Computed values

[SevenNet-0 (machine-learned potential)] AlIn2GaO6 (space group No. 187), neutral missing In atom, 40 atoms per supercell, pure elements as reference: formation energy E_f = 7.63 eV
[PBE] MnP-type CoAs(001) surface, 8.8 Å slab: magnetization M = 0.00 μ_B/atom
[PET-OMAD-S (machine-learned potential)] GaAlS3 (space group No. 12) (remark: without LO-TO splitting): top zone-centre optical mode = 400 cm^-1
[PBEsol] Bi2Te2S (space group No. 160), freestanding sheet, 2L: calculated energy band gap = 0.48 eV; vs lab value: bulk Bi2Te2S (R-3m): band gap = 0.22 eV (polycrystal, from the Seebeck coefficient against temperature)
[LDA] Al5GaN6 (space group No. 157), Zn dopant on an Al site (site 2 of 2), 6.67% Zn doping: calculated max. energy gap near EF = 3.623 eV, calculated gap between the highest occupied and lowest unoccupied levels = 0.000 eV
[PBEsol] PbGe5 (space group P21): unit-cell parameter a = 6.047 Å, lattice parameter b = 6.075 Å, lattice constant c = 7.390 Å, ρ_calc = 6.978 g/cm³, mean nearest-neighbour (NN) spacing = 2.536 Å, lattice angle β of the conventional cell = 90.62 degrees
[PBEsol] HgBa2CuO4 (space group No. 123), neutral interstitial Hg, 32 atoms per supercell, pure elements as reference: formation energy E_f = 1.17 eV
[PBEsol] In (space group No. 194): electronic DOS in a window of about ±0.2 eV centered on the Fermi energy = 0.472 states/eV per atom, avg. Fermi velocity vF = 13.52 10⁵ m/s
[PET-OMat-S (machine-learned potential)] BaSrZn2O2S2(010) surface (space group No. 38), 3.9 Å slab: surface energy = 0.39 J/m²
[PBE] NiSi2(0001) surface (space group No. 164), 10.6 Å slab: calculated energy band gap = 0.00 eV
[PW91] InScZnO4 (space group R3m), (11-20) surface, 3.4 Å film: electron affinity χ = 3.40 eV
[PBEsol] TaSi4C5 (space group No. 156), N dopant on a C site (site 3 of 5), substitution level 1/20: electronic DOS in a window of about ±0.4 eV centered on the Fermi energy = 0.223 states/eV per atom
[PBEsol] thortveitite (Sc2Si2O7), Ti dopant on a Sc site, substitution level 1/6: net spin magnetic moment per cell = 0.999 Bohr magnetons, maximum site-projected spin moment = 0.825 Bohr magnetons
[SCAN] HfTi3O8 (space group No. 3), neutral missing Ti atom (site 1 of 3), 24 atoms per supercell, pure elements as reference (remark: doubtful: it includes the strain energy of another functional's geometry): formation energy E_f = 16.15 eV
[HSE06] KSnAs(10-10) surface (space group No. 186), 7.1 Å slab: E_vac − E_VBM = 3.39 eV
[PBEsol] HfWO4 (space group P4/mmm), (101) surface, 5.7 Å film: surface energy = 1.10 J/m²